Benchmark for Yb2Tl (Pnma)

Volume
- experiment: 31.13 Å³/atom (diffraction)
- calculated, r²SCAN: 29.39 Å³/atom